PbHfO3 [Ima2]
functional: PBEsol
lattice constant a: 5.511 Å
lattice constant b: 9.810 Å
lattice constant c: 5.517 Å
density: 9.658 g/cm³
mean distance to the nearest neighbour: 2.116 Å
mean distance from Hf to its 6 nearest neighbours: 2.083 Å

AgNCO [P21/m, monoclinic], +1% biaxial strain in the (001) plane
functional: r2SCAN+D3(BJ)
lattice constant a: 3.328 Å
lattice constant b: 6.213 Å
lattice constant c: 5.558 Å
density: 4.337 g/cm³
mean distance to the nearest neighbour: 1.422 Å
shortest distance from N to its first shell of neighbours: 1.198 Å
observed: AgNCO (P21/m): a = 5.474, b = 6.378, c = 3.417 Å (neutron powder diffraction, on the paper's own axes); unstrained AgNCO (cyanate, P21/m): density 4.09 g/cm³

Hf2Zr2CN3 [Pmmm, orthorhombic]
functional: PBEsol
lattice constant a: 3.221 Å
lattice constant b: 4.544 Å
lattice constant c: 6.449 Å
density: 10.44 g/cm³
mean distance to the nearest neighbour: 2.266 Å

Au2CdSiSe2Te2 [C2, monoclinic]
functional: PBEsol
lattice constant a: 12.55 Å
lattice constant b: 5.999 Å
lattice constant c: 6.257 Å
density: 7.554 g/cm³
mean distance to the nearest neighbour: 2.491 Å
β of the conventional cell: 117.8 °

Nb2Ru3Sn2 [R3m, rhombohedral]
functional: r2SCAN
lattice constant a: 4.440 Å
lattice constant c: 21.54 Å
density: 9.841 g/cm³
mean distance to the nearest neighbour: 2.673 Å

2H-ScCuO2, -2% uniaxial strain along [0001]
functional: r2SCAN
lattice constant a: 3.240 Å
lattice constant c: 11.12 Å
density: 4.613 g/cm³
mean distance to the nearest neighbour: 1.878 Å
shortest distance from O to its first shell of neighbours: 1.799 Å
longest distance from O to its first shell of neighbours: 1.799 Å
observed: unstrained ScCuO2 (P63/mmc): a = 3.215, c = 11.386 Å (290 K, diffraction)

V3Zn6Al2Ga [C2/m], at 2 GPa
functional: r2SCAN
lattice constant a: 9.346 Å
lattice constant b: 5.299 Å
lattice constant c: 6.553 Å
density: 6.846 g/cm³
mean distance to the nearest neighbour: 2.642 Å
shortest distance from Ga to its first shell of neighbours: 2.637 Å

Nb2Mo4IrAl [Pm, monoclinic]
functional: r2SCAN
lattice constant a: 5.008 Å
lattice constant b: 5.018 Å
lattice constant c: 5.052 Å
density: 10.32 g/cm³
mean distance to the nearest neighbour: 2.577 Å
β of the conventional cell: 90.34 °